DFT results

| formula | symmetry | case | functional | remark | result | lab value |
|---|---|---|---|---|---|---|
| NaMgAs | P4/nmm | uniaxial strain ε = -1% along [100] | GGA-PBEsol | - | calculated band gap 0.98 eV | - |
| In2SeS | R3m | - | SevenNet-l3i5+D3(BJ) (machine-learned potential) | - | formation energy -0.54 eV per atom | - |
| WHfO<sub>4</sub> | P2/c | - | r²SCAN | doubtful: the average over energy may be far from the value at the Fermi level itself, and can even change the other way | density of states within about 0.4 eV of the Fermi level 0.143 states/eV per atom | - |
| LiVO<sub>3</sub> | R-3 | - | GGA-PBE | doubtful | electron effective mass 2.29 electron masses | - |
| Pb2ZrTiO6 | P4mm | - | GW (G0W0@PBE) | - | calculated band gap 3.56 eV | - |
| Pt<sub>3</sub>Zn<sub>3</sub>As<sub>2</sub> | Pmm2 | - | GGA-PBEsol | - | density 12.59 g/cm³; mean distance to the nearest neighbour 2.601 Å; lattice constant a 4.730 Å; lattice constant b 5.801 Å; lattice constant c 4.475 Å; mean distance from the As site to its 12 nearest neighbours 2.806 Å | - |
| SnGeO<sub>4</sub> | P-42<sub>1</sub>m | - | r²SCAN | - | elastic Debye temperature 639.6 K | - |
| VGe<sub>2</sub> | Pnma | - | GGA-PBE | - | density 6.977 g/cm³; mean distance to the nearest neighbour 2.578 Å; lattice constant a 6.336 Å; lattice constant b 3.433 Å; lattice constant c 8.587 Å; mean distance from the V site to its 9 nearest neighbours 2.661 Å | - |
| Ir<sub>2</sub>RhNiAl<sub>4</sub> | P4mm | +2.25% biaxial strain parallel to (001) | GGA-PBE | - | lattice constant a 3.052 Å; lattice constant c 11.61 Å; density 10.04 g/cm³; mean distance to the nearest neighbour 2.589 Å; shortest distance from Ir to its first shell of neighbours 2.620 Å; longest distance from Ir to its first shell of neighbours 3.052 Å | - |
| Li<sub>5</sub>InN<sub>2</sub>Te | P4/mmm | - | PET-OMat-S (machine-learned potential) | without LO-TO splitting | highest zone-center phonon 771 cm⁻¹ | - |
| HfPtSe<sub>4</sub> | C2/m | -0.8% biaxial strain parallel to (100) | LDA | - | calculated band gap 0.00 eV | - |
| Sc<sub>3</sub>In<sub>2</sub>AlN<sub>6</sub> | P3m1 | +1.5% biaxial strain parallel to (0001) | GGA-PBEsol | - | lattice constant a 3.211 Å; lattice constant c 15.37 Å; density 5.757 g/cm³; mean distance to the nearest neighbour 2.235 Å; shortest distance from N to its first shell of neighbours 2.146 Å; longest distance from N to its first shell of neighbours 2.336 Å | - |
| NbP | P-6m2 | - | r²SCAN | - | density of states within about 0.2 eV of the Fermi level 0.190 states/eV per atom; mean Fermi velocity 3.613 10⁵ m/s | - |
| MgZnO<sub>2</sub> | P-6m2 | - | r²SCAN | - | calculated band gap 1.79 eV | Mg0.5Zn0.5O (alloy): band gap 4.5 eV (film, metastable solid solution) |
| alpha-SnO | P4/nmm | +3.6% biaxial strain in the (001) plane | LAK | - | calculated smallest direct gap 2.283 eV | unstrained SnO (P4/nmm): smallest direct gap 2.27 eV |
| Ti8CN3 | C222 | +3% biaxial strain in the (001) plane | GGA-PBEsol | - | volume 13.0 Å³ per atom | - |
| PdCo3 | Cmmm | - | LDA | - | magnetic moment 1.34 μB per atom | - |
| SrZrAl<sub>8</sub> | C2/m | - | r²SCAN | - | density 3.257 g/cm³; mean distance to the nearest neighbour 2.740 Å; lattice constant a 12.75 Å; lattice constant b 4.543 Å; lattice constant c 7.390 Å; β of the conventional cell 109.9 ° | - |
| Mg<sub>7</sub>PbSe<sub>6</sub>Te<sub>2</sub> | Amm2 | ε = +2.4% along [001], all other strain components zero | HSE06@PBE | - | calculated smallest direct gap 2.620 eV | - |
| cubic CsPbBr<sub>3</sub> | Pm-3m | uniaxial strain ε = +2.4% along [110] | GGA-PBEsol | - | volume 40.7 Å³ per atom | unstrained CsPbBr3 (Pm-3m): volume 40.45 Å³/atom (diffraction) |
| GaTe | - | sheet | PBE+D3(BJ) | - | formation energy -0.24 eV per atom | - |
| Au2O3 | Fdd2 | - | HSE06@PBE | - | calculated band gap 2.45 eV | - |
| ScSb<sub>3</sub>Se<sub>3</sub>Te<sub>3</sub> | Cm | pressure: 2 GPa | GGA-PBE | doubtful | hole mass (harmonic mean over directions) 0.217 m_e | - |
| WMoS3Se | P3m1 | at 1 GPa | LDA | - | volume 17.3 Å³ per atom | - |